Simulation summary

Task: estimate the DFT (LDA) result for a thin (11-20)-oriented layer of BaSn<sub>5</sub> (~8 Å thick, outermost Sn replaced by Au) (remark: doubtful).
Answer: mean density of states in a window of roughly ±0.2 eV centred on E<sub>F</sub> 0.407 states/eV per atom

Q: What does mBJ give for CaMgGe<sub>4</sub>O<sub>10</sub> [P1, no. 1] (remark: doubtful)?
A: The orientationally averaged effective hole mass (harmonic average) is 4.978 mₑ.

Q: What does rSCAN give for PdSeS [Pca2<sub>1</sub>, no. 29] (remark: doubtful: it includes the strain energy of another functional's geometry)?
A: The formation enthalpy is -0.32 eV atom⁻¹.

Q: What does DFT-PBE give for a fluorine-on-oxygen substitution in ReO3-type WO<sub>3</sub> (1 out of 24) (remark: doubtful)?
A: The net μ<sub>spin</sub> per cell is 0.000 Bohr magnetons and the largest atomic spin magnetic moment is 0.000 Bohr magnetons.

Task: estimate the PET-OMAD-S (machine-learned potential) result for Pd2Ga9Pb [P1] (close pair).
Answer: pair interaction energy E<sub>int</sub> (negative values indicate attraction) -1.293 eV

Q: What does DFT (LDA) give for the CaSn (010) surface [Cmcm, no. 63] (16.9 Å thick film)?
A: The surface energy σ is 0.51 J/m².

Q: What does DFT-PBEsol give for the ScZnAlO<sub>4</sub> (11-20) surface [R3m, no. 160] (6.4 Å thick film)?
A: The EA is 2.97 eV.

Task: estimate the DFT (LDA) result for a neutral silicon vacancy defect in ZrSiC<sub>2</sub> [R3m, no. 160] (28-atom host supercell, chemical potentials taken from the elemental phases) (remark: doubtful: it includes the strain energy of another functional's geometry).
Answer: ΔE<sub>f</sub> 6.97 eV

Task: estimate the DFT-r2SCAN result for LiIrGa2 [Fm-3m].
Answer: unit-cell parameter a 6.029 Å
In experiments on LiIrGa2 (Fm-3m), a = 6.004 Å (diffraction).

Q: What does DFT (LDA) give for PtCu<sub>3</sub> [P2/m, no. 10]?
A: The smallest interatomic separation is 2.446 Å.

Q: What does DFT-PBE give for YGaAlN<sub>3</sub> [Cm, no. 8]?
A: The formation enthalpy is -1.10 eV atom⁻¹.

Task: estimate the DFT (LDA) result for the In<sub>3</sub>P<sub>2</sub>Sb (11-20) surface [P3m1, no. 156] (4.3 Å thick film).
Answer: theoretical band gap E<sub>g</sub> 1.55 eV

Task: estimate the MACE-MPA-0 (machine-learned potential) result for GdLuO3 [P3m1].
Answer: C44 74.94 GPa and Poisson's ratio (Voigt–Reuss–Hill average) 0.388

Task: estimate the DFT (LDA) result for a neutral Ta vacancy in WC-type TaC [P-6m2] (36-atom cell, Ta-rich).
Answer: ΔE<sub>f</sub> 4.75 eV

Q: What does DFT (LDA) give for a gallium-on-copper substitution in CuO [P6<sub>3</sub>mc, no. 186] (dopant: Ga, 25%) (remark: doubtful)?
A: The mean density of states in a window of roughly ±0.4 eV centred on E<sub>F</sub> is 0.672 states/eV per atom.

Q: What does DFT (LDA) give for an antimony-on-molybdenum substitution in Mo<sub>3</sub>InSe<sub>3</sub> [P6<sub>3</sub>/m, no. 176] (1 out of 12) (remark: doubtful: it includes the strain energy of another functional's geometry)?
A: The substitution energy E<sub>sub</sub> is 2.63 eV.

Task: estimate the PET-OMat-S (machine-learned potential) result for InGa<sub>4</sub>Al<sub>3</sub>As<sub>8</sub> [Pm, no. 6].
Answer: atomic volume 24.4 A^3/atom

Q: What does DFT-PBE give for the (11-20) surface of NaCaLaI6 [P312] (4.0 Å film)?
A: The mean nearest-neighbour distance is 3.027 Å, the slab thickness between the outermost nuclei is 3.623 Å and the smallest interatomic separation is 2.954 Å.

Q: What does PBE+D3 give for a sheet of BP?
A: The EA is 4.18 eV.

Q: What does BLYP give for the (110) surface of zinc-blende GaN [F-43m] (9.6 Å film)?
A: The ionization potential is 5.48 eV.
In the lab, GaN (P63mc) shows an ionisation energy of 7.5 eV (p-type; sum of electron affinity and band gap).

Task: estimate the DFT-PBE result for the Pb<sub>5</sub>S<sub>4</sub>Se (100) surface [C2/m, no. 12] (18.5 Å thick film).
Answer: theoretical band gap E<sub>g</sub> 0.69 eV

Q: What does MACE-MPA-0 (machine-learned potential) give for the NiAs-type CrSb (10-10) surface [P6<sub>3</sub>/mmc, no. 194] (13.5 Å thick film)?
A: The surface energy σ is 0.85 J/m².

Task: estimate the DFT (LDA) result for the Cd<sub>2</sub>ZnS<sub>2</sub>Se (010) surface [Cm, no. 8] (6.0 Å thick film).
Answer: mean nearest-neighbour distance 2.343 Å, slab thickness between the outermost nuclei 4.517 Å and smallest interatomic separation 2.218 Å

Q: What does DFT-PBEsol give for Pb3S2Se [Immm]?
A: The formation enthalpy is -0.55 eV atom⁻¹.

Q: What does DFT-PBE give for the Fe<sub>2</sub>VN<sub>3</sub> (11-20) surface [P3m1, no. 156] (6.0 Å thick film)?
A: The magnetic moment per atom is 0.13 μB per atom.

Task: estimate the rev-vdW-DF2 result for a two-dimensional (2D) nanosheet of MoSSe [P-3m1, no. 164] (2 ML).
Answer: ionization potential 6.00 eV

Task: estimate the DFT-PBEsol result for alpha-quartz GeO<sub>2</sub>.
Answer: atomic volume 13.6 A^3/atom
Experiment gives GeO2 (P3221) a volume of 13.53 Å³/atom (diffraction).

Q: What does AM05 give for a lead-on-indium substitution in InScO<sub>3</sub> [R3c, no. 161] (1 out of 8) (remark: doubtful: it includes the strain energy of another functional's geometry)?
A: The substitution energy E<sub>sub</sub> is 2.10 eV.

Task: estimate the DFT (LDA) result for a two-dimensional (2D) nanosheet of orthorhombic GeS [Pnma, no. 62] (4 ML).
Answer: ionization potential 5.08 eV
In experiments on GeS (orthorhombic (GeS-type, Pnma)), the ionisation energy is 5.7 eV (photoemission).

Q: What does PET-OMat-S (machine-learned potential) give for the lacunar spinel GaTa<sub>4</sub>Se<sub>8</sub> (001) surface (10.3 Å thick film)?
A: The surface energy σ is 0.28 J/m².

Q: What does DFT-PBE give for the CoNi<sub>4</sub>Al<sub>5</sub> (110) surface [P4/m, no. 83] (4.6 Å thick film)?
A: The mean nearest-neighbour distance is 2.409 Å, the slab thickness between the outermost nuclei is 3.433 Å and the smallest interatomic separation is 2.384 Å.

Q: What does rev-vdW-DF2 give for a (001) film of AuSn4 (about 10 Å thick)?
A: The mean density of states in a window of roughly ±0.2 eV centred on E<sub>F</sub> is 0.469 states/eV per atom.